Computed values

At the WC level, Cs4Cu3Ag (#25) (+1% biaxial strain in the (001) plane) shows a calculated electronic band gap of 0.00 eV.
According to HSE06 hybrid DFT, CuAlSnS4 (#82) has a calculated electronic band gap of 2.43 eV.
At the GGA-PBEsol level, RuIr3 (#65) shows a calculated electronic band gap of 0.00 eV.
According to r2SCAN meta-GGA, IrCu2Zn (#139) (on the lattice of IrRh2Zn) has a calculated electronic band gap of 0.00 eV.
At the HSE06 hybrid DFT level, Mg5SSeTe3 (#160) (-0.8% uniaxial strain along [0001]) shows a calculated electronic band gap of 2.56 eV.
In experiments on FeAl (Pm-3m) at ambient pressure, the band gap is 0 eV (metallic, no gap). At the HSE06 hybrid DFT level, FeAl (#74) (at 2 GPa) (remark: doubtful: it relaxed to a cell whose proportions differ from the given one's by over 8%) shows a calculated electronic band gap of 0.00 eV.
At the GGA-PBEsol level, EuZn (#123) shows a calculated electronic band gap of 0.00 eV.
At the TASK level, GeTiO4 (#65) (on the lattice of GeSiO4) shows a calculated electronic band gap of 2.46 eV.
According to DD-RSH-CAM, LaLuSe3 (Pnma) has a calculated electronic band gap of 3.06 eV.
According to HSE12s, Ca2P (#58) (on the lattice of Sr2P) has a calculated electronic band gap of 0.00 eV.
According to HSE06 hybrid DFT, Fr6Se2IBr (#187) (+2% biaxial strain in the (0001) plane, other dimensions held) has a calculated electronic band gap of 2.00 eV.
At the HISS level, La7In (#225) (+3% uniaxial strain along [110]) shows a calculated electronic band gap of 0.00 eV.
According to HSE06 hybrid DFT, PbF3 (#225) (on the lattice of SnF3) has a calculated electronic band gap of 2.60 eV.
According to PBEsol0, MgZn3STe3 (#38) has a calculated electronic band gap of 2.03 eV.
According to GGA-PBEsol, CdHOBr (P63mc) has a calculated electronic band gap of 1.55 eV.
As measured, InGaZnO4 (R-3m) has a band gap of 3.5 eV (single crystal). At the AM05 level, InGaZnO4 (R3m) shows a calculated electronic band gap of 1.23 eV.
At the HSE06 hybrid DFT level, K3AgTe (#176) shows a calculated electronic band gap of 0.00 eV.
In the lab, GeBi2Te4 (R-3m) at ambient pressure shows a band gap of 0.2 eV (0 K). At the HSE06 hybrid DFT level, GeBi2Te4 (#166) (at 1.5 GPa) shows a calculated electronic band gap of 0.85 eV.
According to RS-DDH, MgCd2SeSTe (Cm) (+3% biaxial strain in the (001) plane) has a calculated electronic band gap of 2.15 eV.
At the HSE06+D3 level, AsSeCl (P3m1) (at 4 GPa) shows a calculated electronic band gap of 1.52 eV.
According to HSE06 hybrid DFT, LuAlCO (#166) (on the lattice of ScAlCO) has a calculated electronic band gap of 1.09 eV.
According to DFT-LDA, TaZr3C4 (#221) (on the lattice of TaTi3C4) has a calculated electronic band gap of 0.00 eV.
At the HSE06 hybrid DFT level, Ga2AlAs3 (#156) (+2.4% biaxial strain in the (0001) plane) shows a calculated electronic band gap of 1.10 eV.
At the SCAN level, Al4P3As (#121) (-1.2% uniaxial strain along [001]) shows a calculated electronic band gap of 1.71 eV.
According to DD-RSH-CAM, BaMgPH (P63mc) has a calculated electronic band gap of 2.25 eV.
According to GGA-PBEsol, Sc3Se2P2 (C2/m) has a calculated electronic band gap of 0.00 eV.
In the lab, AlN (wurtzite, P63mc) shows a band gap of 6.02 eV (298 K). According to PBE0, rock salt AlN has a calculated electronic band gap of 6.73 eV.
According to evGW0@r2SCAN, orthorhombic perovskite SrZrO3 (#62) (+2% biaxial strain in the (001) plane) has a calculated electronic band gap of 5.46 eV.
At the GGA-PBEsol level, Ca3BAsO3 (#194) shows a calculated electronic band gap of 2.28 eV.
According to r2SCAN+SOC, ZnTa3B8 (#191) has a calculated electronic band gap of 0.00 eV.
At the HSE06 hybrid DFT level, Y6C3Se2S (#12) (at 3 GPa) shows a calculated electronic band gap of 0.32 eV.
According to r2SCANh, CaSnF6 (#225) (at 4 GPa) has a calculated electronic band gap of 8.07 eV.